Simulation summary

## MoReSe4 (Cm), sheet, 1 layer
DFT-r2SCAN results
work function: 4.50 eV

## Sn₃PtSe₈ (P3̄m1, No. 164), neutral Se-site vacancy (V_Se) (site 3 of 4), 36-atom host supercell
DFT-PBE results
remark: doubtful
total spin magnetic moment of the cell: 0.331 Bohr magnetons
largest atomic spin magnetic moment: 0.050 Bohr magnetons

## Pb2SeTe (R-3m), (11-20) surface, 8.9 Å film
DFT (LDA) results
remark: doubtful: it includes the strain energy of another functional's geometry
surface formation energy: 0.49 J/m2

## Cu₂InAl₃ (110) (Fmm2, No. 42), film thickness 4.4 Å
DFT-PBE results
average nearest-neighbor distance ⟨dNN⟩: 2.528 angstrom
vertical distance between the film's topmost and bottommost nuclei: 3.897 angstrom
shortest interatomic distance d_min: 2.442 angstrom

## Hf₂Ta₃C₅ (010) (Immm, No. 71), film thickness 6.8 Å
DFT-PBE results
density of states within about 0.2 eV of the Fermi energy: 0.198 states/eV per atom

## ZrFePdSi₂ (100) (I4̄m2, No. 119), film thickness 5.8 Å
PET-OMat-S (machine-learned potential) results
surface formation energy: 1.92 J/m2

## BaFe₂Al₉ (P6/mmm, No. 191), Co substituting for Fe (Co_Fe), substituted fraction x = 1/4
LAK results
density of states within about 0.4 eV of the Fermi energy: 0.495 states/eV per atom

## half-Heusler NbFeSb
DFT-PBEsol results
length of lattice vector a: 5.888 angstrom
expt.: a = 5.95 Å (half-Heusler, ceramic)